First-principles data

formula  space group  case  functional  remark  result  measured
tetragonal CoGeZr  P4/nmm  -  r2SCAN+rVV10  -  N(E) within ~0.2 eV of EF 0.755 states/eV per atom  -
ThCdNAs  R-3m  +0.75% uniaxial strain along [11-20]  DFT (r2SCAN)  -  lowest Γ-point phonon frequency excluding acoustic modes (imaginary reported as negative) 60.73 1/cm  -
rhombohedral Hg2S2Te3Zn3  R3m  -1% (10-10) biaxial strain  DFT (r2SCAN)  -  lattice strain Δd/d0 of the (10-10) planes 1.030 %  -
tetragonal S4SiSn  I-4  -  DFT (PBEsol)  -  average electron effective mass 0.41 m_0  -
tetragonal CdHgMgSe4Zn  I-4  -  evGW0@r2SCAN  -  calculated band gap 1.94 eV  -
SnFe3Ge2  P6/mmm  -0.5% uniaxial strain along [11-20]  DFT (r2SCAN)  -  net magnetization 1.10 Bohr magnetons per atom  -
TaPd2  Immm  -  DFT (r2SCAN)  -  N(E) within ~0.2 eV of EF 0.557 states/eV per atom; average Fermi velocity 5.362 10⁵ m/s; free-carrier plasma energy averaged over all directions 5.488 eV; ρ × λ (directional average) 9.773 10⁻¹⁶ Ω m²  -
Y2Ir2Ag  Immm  -  PET-OMat-S (machine-learned potential)  -  arithmetic mean of the Voigt and Reuss shear moduli 30.27 GPa; E_Hill 83.31 GPa; ν (Hill average) 0.376; polycrystalline longitudinal sound velocity 3.793 km/s; S-wave velocity of the polycrystalline material 1.691 km/s; Debye temperature (elastic) 205.8 K  -
Sb2S2Se  R-3m  -2.25% biaxial strain in the (0001) plane  HSE06+D3  -  calculated smallest direct gap 1.029 eV; ⟨σ∥⟩ (tension positive) -2.696 GPa  Sb2S2Se (alloy, Pnma): band gap = 1.42 eV (film, optical transmission)
orthorhombic Be2C3  Pnnm  -  DFT (PBEsol)  -  low-frequency dielectric constant 13.0  -
tetragonal CrRuTaV  P4mm  -  r2SCAN+rVV10  doubtful: it includes the strain energy of another functional's geometry  formation energy -0.23 eV atom⁻¹  -
orthorhombic HfPt2  Cmcm  -  DFT (PBEsol)  -  bulk elastic modulus 211 GPa  -